Calculated properties

Crystal; Symmetry; Case; experiment; Method; Remark; Result
ordered W0.5Mo0.5SSe; P3m1, No. 156; I-for-Se substitution (next to 3 Mo), 1/8 substitution; -; PBE+D3(BJ); -; substitution energy 1.48 eV
BaMn2As2; I4/mmm; (101) surface, 3.7 Å film; -; PBE; not the ground state; surface energy 0.83 J/m2
ordered CdS0.25Te0.5Se0.25; Pmm2, No. 25; -; -; LDA; -; mean distance from Te to its 4 nearest neighbours 2.754 Å
chalcopyrite AgInSe2 (110) surface; -; d_slab = 10.9 Å; bulk AgInSe2 (chalcopyrite, I-42d): band gap = 1.24 eV; PBE+D3(BJ); -; calculated smallest direct gap 0.922 eV
Hf2TiC3 (110) surface; I4/mmm, No. 139; d_slab = 4.5 Å; -; PET-MAD-S 1.6 (machine-learned potential); -; surface energy 1.90 J/m2
ordered W0.5Mo0.5S2; P-3m1, No. 164; neutral Mo self-interstitial, 48-atom supercell; -; PBE+D3(BJ); doubtful: the moment doesn't fit the electron count, so bands are partly filled on this k-mesh; "net spin moment of the cell 0.875 μB; largest spin moment on one atom 0.219 μB"
β-SrSi2; I41/amd; -; formation enthalpy = -120.9 kJ/mol (298 K, Knudsen effusion mass spectrometry and weight loss); MACE-MPA-0 (machine-learned potential); -; energy of formation -0.36 eV/atom
ThCN; C2/m, No. 12; Ba-for-Th substitution, 1/8 substitution; -; r²SCAN; -; "lattice constant a 6.960 Å; lattice constant b 4.019 Å; lattice constant c 7.515 Å; mean distance from the doped site to its 4 nearest neighbours 2.707 Å; change in volume per atom 3.661 %"